crystal  space group  case  theory  remark  result  experimental value
(1 0 0) Cd2ZnS2Se surface  I-4m2, no. 119  8.1 Å film  r2SCAN+D3(BJ)  -  ionization potential 5.9 eV  -
(11-20) GaAlAs2 surface  P3m1, no. 156  8.0 Å film  PET-OMat-S (machine-learned potential)  -  surface energy 0.6 J/m2  -
Bi2SSe2  R-3m  -  PBE+D3(BJ)  doubtful: the gap is so narrow that the bands may be crossed or inverted  calculated band gap 0.1 eV  -
ferruccite (NaBF4)  Cmcm, no. 63  (0 0 1)-oriented surface, 13.8 Å film  PBE+D3(BJ)  -  ionization potential 9.2 eV  -
L10 CuNi  -  -  RPBE  doubtful  density of states within about 0.4 eV of the Fermi level 1.171 states/eV per atom; spin polarisation near the Fermi level -32.59 %; largest spin moment on one atom 0.265 μB  -
HZn2PO5  P-1  -  RPBE  doubtful: it includes the strain energy of another functional's geometry  formation energy -1.6 eV/atom  -
(0 0 1) GeSiN2O surface  P2_1, no. 4  9.6 Å film  PBEsol  -  ionization potential 6.5 eV  -
(0 0 1) TiO2 surface  Pnma, no. 62  13.5 Å film  PBE  -  electron affinity 3.9 eV  TiO2 (rutile, P42/mnm): electron affinity 4 eV
(0 1 0) HfTiN surface  Cmmm, no. 65  11.2 Å film  r2SCAN  -  surface energy 2.8 J/m2  -
(0 1 0) Sb4SeTe5 surface  Cm, no. 8  6.3 Å film  PET-OMat-S (machine-learned potential)  -  surface energy 0.3 J/m2  -
(1 1 1) B32 LiZn surface  -  14.2 Å film  PET-OMat-S (machine-learned potential)  -  surface energy 0.6 J/m2  -
(0 0 1) rock salt HfC surface  -  9.2 Å film  PBEsol  -  surface energy 2.0 J/m2  HfC (phase not stated): mean surface energy 1.825 J/m² (1773 K, multiphase equilibrium)
SiO2  I41/amd  (100) surface, 5.3 Å film  r2SCAN+rVV10  doubtful: it includes the strain energy of another functional's geometry  surface energy 1.7 J/m2  SiO2 (amorphous): mean surface energy 0.26 J/m² (siloxane (Si-O-Si) surface)
GeSi3  Cm  P substituting for Si (site 4 of 6), 16.7% P  PBE  -  lattice constant a 14.24 Å; lattice constant b 3.918 Å; lattice constant c 6.807 Å; mean distance from the doped site to its 4 nearest neighbours 2.398 Å; change in volume per atom -1.086 %  -
HfZrTiSiO8  Imm2, no. 44  -  PBE  doubtful: it includes the strain energy of another functional's geometry  energy of mixing from HfZrTi2O8 and HfZrSi2O8 in the Imm2 structure -0.654 meV/atom  -
K2NiF4  Fmmm, no. 69  V_K[0] center, 28-atom cell, from the pure elements  PBEsol  -  formation energy 3.9 eV  -
(10-10) MnNbC2 surface  P6_3/mmc, no. 194  12.2 Å film  PBEsol  doubtful  mean distance to the nearest neighbour 2.031 Å; distance between the film's outermost nuclei 10.90 Å; shortest distance between two atoms 1.951 Å  -
Ba3SrSn4O12  P-42m, no. 111  -  PW91  -  electron effective mass 0.26 m_e  -
Cd2Zn2Se3Te  Cm  (010) surface, 4.2 Å film  PET-OMAD-S (machine-learned potential)  -  surface energy 0.2 J/m2  -
thortveitite-type Cd2V2O7  -  -  PBE  -  volume 15 Å³/atom  Cd2V2O7 (P-1): volume 12.79 Å³/atom (296 K, diffraction)
K3GaP2  C2/c, no. 15  -  PET-OMat-S (machine-learned potential)  -  formation energy -0.4 eV/atom  -
(1 0 1) BaMn2As2 surface  I4/mmm, no. 139  7.5 Å film  PET-OMat-S (machine-learned potential)  not the ground state  surface energy 0.8 J/m2  -
(11-20) ScAlO3 surface  R3c, no. 161  7.7 Å film  LDA  -  ionization potential 6.9 eV  -
Cd5ZnSSe5  Cm, no. 8  -  PBE  -  calculated widest gap near the Fermi level 0.590 eV; calculated gap between filled and empty levels 0.590 eV  -
In3NAsSb  P3m1, no. 156  V_N[0] center, 24-atom cell  PBE  -  density of states within about 0.4 eV of the Fermi level 0.292 states/eV per atom  -
(0 1 0) CoCuSi2 surface  Pmc2_1, no. 26  5.7 Å film  WC  -  density of states within about 0.2 eV of the Fermi level 0.630 states/eV per atom  -
Li3LaPSb  P3m1  Mg substituting for Li (next to 6 Li, 3 P and 3 Sb), 8.33% Mg  PBEsol+D3  -  calculated gap between filled and empty levels 0.000 eV  -
Ca4CTeI2  C2/m  (010) surface, 4.2 Å film  PBEsol  doubtful: it includes the strain energy of another functional's geometry  surface energy 0.5 J/m2  -
Cd2P3I  C2/c  (001) surface, 3.7 Å film  PBE  -  ionization potential 4.9 eV  -
RbLuOS  R3m  I substituting for S, 1 in 7  vdW-DF-cx  -  calculated widest gap near the Fermi level 1.833 eV; calculated gap between filled and empty levels 0.000 eV  -
GaAlNAs  P3m1, no. 156  V_N[0] center, 36-atom cell, from the pure elements  PET-OMat-S (machine-learned potential)  -  formation energy 1.5 eV  -
thorite (ThSiO4)  -  La_Th center, 1 in 8  LDA  doubtful: it includes the strain energy of another functional's geometry  substitution energy 3.8 eV  -